First-principles data

Crystal; Space group; System; Method; Volume [Å³ per atom]; experiment
α-cristobalite SiO2; -; +2% biaxial strain in the (100) plane; BKS (force field); 13.7; unstrained SiO2 (P41212): volume = 14.27 Å³/atom (296 K, diffraction)
SiC; P42/mnm, no. 136; +1.6% biaxial strain in the (001) plane; DFT-r2SCAN; 11.0; unstrained SiC (R3m): volume = 10.33 Å³/atom (diffraction)
ordered In0.2Ga0.8As0.8P0.2; Imm2, no. 44; -; DFT-r2SCAN; 23.3; -
Cr2Sn; I4/mmm, no. 139; -; optB86b-vdW; 14.2; -